MgV2Br6 [C2/m]
functional: LDA
remark: not the ground state; doubtful: it includes the strain energy of another functional's geometry
E_f: -1.3 eV/atom

Ga5N4P [Imm2]
functional: GFN1-xTB (tight binding)
V/N: 15 Å³ per atom

NaLuPo2 [R-3m], +2.4% uniaxial strain along [11-20]
functional: vdW-DF-C09
V/N: 32 Å³ per atom

PbB2Se2S2 [C2]
functional: PBEsol
V/N: 20 Å³ per atom

Ba2LaNbO6 [C2/m], ε_[100] = +2%, uniaxial
functional: AM05
V/N: 16 Å³ per atom
lab value: unstrained Ba2LaNbO6 (C2/m): volume = 16.10 Å³/atom (diffraction)

Ag3As11 [Cm], under biaxial strain of -2% in the (001) plane
functional: MACE-MPA-0 (machine-learned potential)
wavenumber of the lowest-lying optical phonon at the Brillouin zone centre (negative if imaginary): 37.42 1/cm

ordered Rb0.5K0.5AuSe [P-3m1]
functional: LDA
V/N: 27 Å³ per atom

AuInSb [P3m1]
functional: HSE06
remark: doubtful: it includes the strain energy of another functional's geometry
E_f: 0.0 eV/atom

BiSbS3 [Pmn2_1], in the unit cell of BiSbSe3
functional: SevenNet-0+D3(BJ) (machine-learned potential)
wavenumber of the lowest-lying optical phonon at the Brillouin zone centre (negative if imaginary): -44.82 1/cm

cobalt monoboride [P-6m2], in the unit cell of RuB
functional: HSE06
electronic DOS in a window of about ±0.2 eV centered on the Fermi energy: 0.242 states/eV per atom
DOS spin polarization near E_F: -7.95 %
maximum atom-resolved spin moment: 1.698 μB

IrCd2 [Fm-3m]
functional: LDA
wavenumber of the lowest-lying optical phonon at the Brillouin zone centre (negative if imaginary): 144.9 1/cm

ordered CaSe0.25Te0.75 [Cmmm], ε_[010] = -3%, uniaxial
functional: HSE12s
computed VBM–CBM gap: 2.3 eV

CaRu2SiP [I4mm]
functional: PBEsol
V/N: 16 Å³ per atom

SnGe8C3 [Pmm2]
functional: r2SCAN+SOC
remark: doubtful: it includes the strain energy of another functional's geometry
E_f: 0.8 eV/atom

Nb2W [I4/mmm]
functional: rev-vdW-DF2
V/N: 17 Å³ per atom

MgPdInSn [P3m1]
functional: PBEsol
bulk resistivity at room temperature: 14 micro-ohm cm

CdAu2Al [P4/mmm]
functional: r²SCAN
bulk resistivity at room temperature: 12 micro-ohm cm

YOs2Al2B [P4/mmm]
functional: optB88-vdW
computed VBM–CBM gap: 0.0 eV

AgCu2VSe4 [P-42m]
functional: mBEEF
E_f: -0.5 eV/atom

indium monotelluride [Fm-3m], (111) plane strained biaxially by +2.4%, remaining dimensions unchanged
functional: r²SCAN
computed VBM–CBM gap: 0.0 eV
lab value: unstrained InTe (tetragonal TlSe-type, I4/mcm): band gap = 0.4 eV (77 K, scanning tunnelling spectroscopy)

NaZnSeH [R-3m]
functional: r2SCAN+SOC
electron effective mass m*: 0.21 m_0

V4C2PS [P-6m2]
functional: PBEsol
wavenumber of the lowest-lying optical phonon at the Brillouin zone centre (negative if imaginary): 144.9 1/cm
phonon-limited in-plane resistivity ρ_ab at room temperature: 28.42 micro-ohm cm
phonon-limited resistivity along the c axis at room temperature: 32.49 micro-ohm cm
dimensionless electron–phonon coupling λ_el-ph: 0.511
electron MFP at room temperature: 4.042 nm

MgZr3 [I4/mmm], -1.5% biaxial strain in the (001) plane
functional: HSE06
mean Fermi velocity ⟨v_F⟩: 2.876 10⁵ m/s
energy difference ΔE with respect to the unstrained lattice: 5.319 meV per atom
average in-plane stress (tensile positive): -2.507 GPa

MgInNO [Pmc2_1]
functional: HSE06
electron effective mass m*: 0.20 m_0

Ti2W [I4/mmm]
functional: r2SCAN+SOC
electronic DOS in a window of about ±0.2 eV centered on the Fermi energy: 1.584 states/eV per atom
mean Fermi velocity ⟨v_F⟩: 2.663 10⁵ m/s

lead metatantalate [C2/m]
functional: rVV10
electron effective mass m*: 1.00 m_0

Ti4NbMo3N4 [I4mm]
functional: r²SCAN
remark: doubtful: the cells may differ in a second way, such as a distortion that only some of them made, so their differences needn't come from the stated change
TiMoN–TiNbN mixing energy (P4/nmm endmembers as reference): 25.36 meV per atom

potassium hexafluoroosmate(V) [R-3m]
functional: r²SCAN
magnetic moment per atom: 0.4 μB per atom

Ba2As [I4/mmm], (100) plane strained biaxially by +3%, remaining dimensions unchanged
functional: HSE03
remark: without LO-TO splitting
maximum zone-center phonon frequency (no LO-TO splitting): 121 1/cm

ordered Rb0.5Li0.5Br [Immm], at 6 GPa
functional: r2SCAN+D3(BJ)-ATM
computed VBM–CBM gap: 5.2 eV

GeSiC2 [P-6m2], -1% uniaxial strain along [11-20]
functional: HSE06+D3(BJ)
V/N: 14 Å³ per atom

Cu2HgGeSe2Te2 [Fmm2]
functional: r²SCAN
distance from tellurium to the furthest atom in its first coordination sphere: 2.794 Å